DFT results

Sn2ZrPtTe2S2Se4, freestanding sheet | GGA-PBE (remark: doubtful) | E_vac − E_CBM 4.8 eV
In3P2As(11-20) in #156, 4.2 Å film | r2SCAN meta-GGA | E_vac − E_CBM 3.5 eV
Si2CGe(11-20) in #156, 3.4 Å film | GGA-PBEsol | E_vac − E_CBM 4.3 eV
NaAgBi2Cl8, sheet | LAK | E_vac − E_CBM 4.4 eV
CuPt-ordered Ga0.5Al0.5As(11-20), 8.1 Å film | GGA-PBE | E_vac − E_CBM 4.1 eV
antifluorite magnesium germanide(111) in #225, 7.3 Å film | HSE06@PBE | E_vac − E_CBM 2.4 eV
calcium lead fluoride Ca2PbF6 in #164, (10-10) surface, 10.4 Å film | PBE0@PBE | E_vac − E_CBM 1.5 eV
calcium carbide-I(110) in #139, 16.2 Å film | GGA-PBEsol | E_vac − E_CBM 3.8 eV
ordered In0.75Ga0.25N(010) in #8, 5.2 Å film | HSEsol | E_vac − E_CBM 4.6 eV
In2AlPAs2 in P3m1, (11-20) surface, 6.3 Å film | GGA-PBE | E_vac − E_CBM 4.6 eV
fluorite cadmium fluoride(110) in #225, 9.4 Å film | DFT-LDA | E_vac − E_CBM 4.7 eV [experiment: CdF2 (fluorite, Fm-3m): electron affinity = 4 eV (single crystal, photoemission yield)]
magnesium tin bromide MgSn2Br6 in #162, (10-10) surface, 18.2 Å film | vdW-DF-C09 | E_vac − E_CBM 3.8 eV
ordered Na0.75Li0.25S(11-20) in #187, 10.8 Å film | HSE06@PBE | E_vac − E_CBM 2.7 eV
TiS3 (titanium trisulfide) in #11, freestanding sheet, 2 layers | DFT-LDA | E_vac − E_CBM 5.4 eV
α-germanium selenide, freestanding sheet, 3 layers | HSE06@PBE | E_vac − E_CBM 3.4 eV [experiment: GeSe (Pnma): electron affinity = 4.27 eV (ionisation energy less the band gap)]
cadmium zinc telluride Cd2ZnTe3 in #36, (110) surface, 8.8 Å film | GGA-PBEsol | E_vac − E_CBM 3.7 eV